Simulation summary

lorandite (TlAsS2) | B3LYP (remark: it relaxed far from the starting structure) | calculated band gap 2.99 eV; vs expt.: band gap 1.8 eV (lorandite)
zinc-blende magnesium sulfide | PBE0 | calculated band gap 5.21 eV
beta-ferrous sulfate | HSE06+D3 (remark: D3 may have made this false) | calculated band gap 4.01 eV
CaTiSiO5 (calcium titanium silicate) (C2/c, no. 15) | vdW-DF-cx | calculated band gap 3.07 eV
TlAgTe2 (thallium silver telluride) (I-4m2, no. 119) | PBE | calculated band gap 0.00 eV; vs expt.: TlAgTe2 (phase not stated): band gap 0.6 eV
CsB3O5 (P212121), on the r2SCAN structure | CAM-B3LYP | calculated band gap 10.29 eV; vs expt.: optical gap 7.42 eV (absorption edge)
CsHoZnTe3 (cesium holmium zinc telluride) (Cmcm, no. 63) | HSE06, corrected for spin-orbit coupling (remark: 4f levels left out) | calculated band gap 1.91 eV; vs expt.: band gap 2.12 eV (approximate value)
rhombohedral Bi2Te3 (R-3m) | vdW-DF2 | calculated band gap 0.39 eV; vs expt.: optical gap 0.2 eV (infrared transmission and reflection)
scheelite-type calcium molybdate (I41/a, no. 88) | r2SCAN+D4 | calculated band gap 3.80 eV; vs expt.: band gap 4.5 eV (tetragonal scheelite, single crystal, optical absorption)
Ba2GdInSe5 (barium gadolinium indium selenide) (Cmc21, no. 36), geometry optimized at the r²SCAN+rVV10 level | r2SCAN0 | calculated band gap 2.94 eV; vs expt.: band gap 2.24 eV (diffuse reflectance)
chalcopyrite AgGaSe2 (I-42d), on the r2SCAN structure | TASK | calculated band gap 1.53 eV; vs expt.: band gap 1.8 eV (chalcopyrite, 298 K)
Na2MnGe2Se6 (I4/mcm, no. 140) | r2SCANh | calculated band gap 2.48 eV; vs expt.: optical gap 1.93 eV (an indirect gap, at an unstated temperature, by UV-vis-NIR spectroscopy)